{"compound": "hexagonal AgF", "space_group": "P63/mmc, No. 194", "system": "ε_biax = -2.4% in the (0001) plane", "method": "r2SCAN", "atomic volume [A^3/atom]": 13.8, "measured": "unstrained AgF (Fm-3m): volume = 14.89 Å³/atom (diffraction)"}
{"compound": "cubic GeSb", "space_group": "Fm-3m, No. 225", "system": "lattice fixed to that of AuSb", "method": "r2SCAN", "electronic DOS in a window of about ±0.2 eV centered on the Fermi energy [states/eV per atom]": 0.431, "free-carrier plasma energy averaged over all directions [eV]": 11.06, "directionally averaged resistivity–mean free path product [10⁻¹⁶ Ω m²]": 6.488}
{"compound": "BaRhCoSb2", "space_group": "I-4m2", "method": "PBEsol", "aggregate shear-wave velocity V_S [km/s]": 1.923, "θ_D from the mean sound velocity [K]": 225.6}
{"compound": "cubic TiPdSn", "space_group": "F-43m, No. 216", "system": "lattice fixed to that of HfPdSn", "method": "r2SCAN", "computed bandgap [eV]": 0.51}